| compound | symmetry | case | method | remark | result | experimental value |
|---|---|---|---|---|---|---|
| scheelite-type CaMoO4 | I41/a | - | r2SCAN meta-GGA | - | modulus of elasticity in shear 41 GPa; Young's modulus (Y) 105 GPa | shear modulus = 40 GPa, Young's modulus = 103 GPa |
| C4H4N8 | #14 | - | r2SCAN meta-GGA | - | density 1.62 g/cm^3; ΔE vs. competing phases 457 meV per atom; crystal binding energy relative to isolated atoms 4.55 eV per atom | - |
| cubic perovskite KMgF3 | - | - | r2SCAN+rVV10 | - | magnetic moment per atom 0.0 μB per atom | - |
| Gd3AlO6 | #36 | - | PBEsol ΔSCF, scaled to measurement | - | energy of the first 4f→5d absorption band of Ce³⁺ 3.08 eV; E_em(Ce³⁺, 5d → 4f) 2.57 eV | - |
| Ba2Sn3O8 | #12 | (100) surface plane | r2SCAN meta-GGA | - | valence band maximum below the vacuum level 3.3 eV | - |
| CoSn2 | #140 | (211) surface plane | r2SCAN meta-GGA | - | work function 4.4 eV | - |
| Li2CaGeSe4 | I-42m | - | HSE06 hybrid DFT | - | calculated electronic band gap 2.1 eV | - |
| Mg6Ga7O16 | I-43d | - | r2SCAN meta-GGA | - | V/N 14 Å3/atom | - |
| HfTaSi | Fmmm | - | r2SCAN meta-GGA | - | V/N 17 Å3/atom | - |
| Ca3Ga2P4 | #15 | neutral Va_Ga center | r2SCAN meta-GGA | - | total magnetic moment change ΔM upon vacancy formation 0.00 μB | - |
| Y24Al7MoO48 | #1 | (11-1) surface plane | r2SCAN meta-GGA | - | surface energy σ 1.1 J m⁻² | - |
| Ti7Nb(CO3)16 | #2 | - | r2SCAN meta-GGA | - | formation enthalpy -1.9 eV per atom | - |
| Tb2AlTe | Cmcm | - | r2SCAN meta-GGA | - | formation enthalpy -1.1 eV per atom | - |
| La4Ru | #141 | - | DFT (PBEsol) | - | magnetic moment per atom 0.0 μB per atom | - |
| fcc Ge | - | ISPIN = 1 | r2SCAN meta-GGA | - | V/N 19 Å3/atom | Ge (Fd-3m): volume = 22.64 Å³/atom (298 K, diffraction) |
| Mn2ZrS6 | P-3m1 | - | r2SCAN+rVV10 | the magnetic order is undecided | largest atom-resolved magnetic moment 3.15 μB; spontaneous magnetization 0.39 T; E(lowest non-FM order) − E(FM) 0.0 meV per magnetic atom | - |
| RbY2AgS4 | #63 | - | r2SCAN+rVV10, without spin-orbit coupling, averaged at 300 K, over all directions | - | mean hole effective mass m_h* 0.88 m0 | - |
| Ti4As3 | #220 | (310) surface plane | DFT (PBEsol) | - | surface energy σ 1.5 J m⁻² | - |
| HfCuGe | #139 | - | r2SCAN meta-GGA | - | B_0 148 GPa | - |
| Ni7Ga3 | #12 | - | r2SCAN meta-GGA | - | modulus of elasticity in shear 79 GPa; Young's modulus (Y) 209 GPa | - |
| Mg2CdSe3 | #9 | neutral Va_Se center, at the Se-rich extreme | r2SCAN+rVV10 | - | defect formation enthalpy ΔH_f 3.4 eV | - |
| Cu2CdSnSe3S | #8 | (010) surface plane | r2SCAN meta-GGA | - | E_ad (intact H2, r2SCAN) -0.08 eV | - |
| GeSi7 | #199 | - | r2SCAN meta-GGA | - | V/N 20 Å3/atom | - |
| Hg2BeTe3 | #36 | - | r2SCAN+rVV10 | - | magnetic moment per atom 0.0 μB per atom | - |